Compound  Symmetry  expt.  Functional  Result
Co3 Se2 Te2  C2/m, No. 12  -  r2SCAN  Co 3d contribution to N(E_F) in states per eV per Co atom 0.44; Te 5s contribution to N(E_F) in states per eV per Te atom 0.011; Te 5p contribution to N(E_F) in states per eV per Te atom 0.22; Se 4p contribution to N(E_F) in states per eV per Se atom 0.21
S4 Se1 Te2 Y4  C2/m, No. 12  -  r²SCAN+rVV10 shifted to the HSE06 gap  calculated energy difference ΔE (absorption onset minus band gap) 0.25 eV; E_onset (direct absorption, α = 10/μm) 3.08 eV; optical absorption coefficient for vertical transitions at a wavelength of 589 nm 0.00 per μm; ideal PCE at 0.5 μm absorber thickness (direct transitions only) 12.1 %
NbCo5  Cmmm  -  r2SCAN  volume 12 Å³ per atom
Ag1 Cd2 Ga1 S4  I-42m, No. 121  Ag1 Cd2 Ga1 S4 (Pmn21): band gap 2.28 eV (single crystal, 297 K, optical absorption edge)  HSE06  calculated energy gap 2.1 eV